DFT results

willemite-II trisilicon tetranitride, +3% biaxial (001) strain at constant perpendicular cell length by HSE06@PBE -> theoretical min. direct gap 5.459 eV; vs lab value: unstrained Si3N4 (cubic spinel, Fd-3m): band gap 4.8 eV (powder, soft X-ray absorption and emission spectroscopy)
rhombohedral CaLa2TiO6 (calcium lanthanum titanium oxide) [No. 148] by r2SCAN0 -> theoretical VBM–CBM gap 5.89 eV
tetragonal BaCaPd4P4 (barium calcium palladium phosphide) [No. 139] by vdW-DF-C09 -> DOS near E_F (about ±0.2 eV) 0.321 states/eV per atom
monoclinic IrV2NbO8 (iridium vanadium niobium oxide) [No. 12] by vdW-DF-C09 -> net spin moment 0.14 μ_B/atom
cubic Si4GeC3 [No. 215], [111] axis strained uniaxially by -0.5% by DFT-PBE -> ΔE vs. the undeformed cell 0.331 meV atom⁻¹, applied uniaxial stress (σ > 0 for tension) -1.454 GPa
tetragonal HfZr2TiO8 (hafnium zirconium titanium oxide) [No. 111], +1.5% isotropic strain within the (001) plane by DFT-PBE -> lattice strain perpendicular to the (001) planes -1.074 %
In2GaAs3 [P3m1], on the lattice of In2GaP3 by DFT-PBEsol -> G_VRH 29.03 GPa, isotropic Young's modulus in the Voigt–Reuss–Hill (VRH) scheme 79.02 GPa, elastic modulus C11 138.8 GPa, elastic modulus C12 72.59 GPa, elastic modulus C13 68.73 GPa, elastic modulus C33 156.6 GPa
hexagonal scandium monotelluride [No. 194], [11-20] axis strained uniaxially by -1.5% by DFT-PBEsol -> volume per atom 24.3 Å3/atom; vs lab value: unstrained ScTe (P63/mmc): volume 24.71 Å³/atom (293 K, diffraction)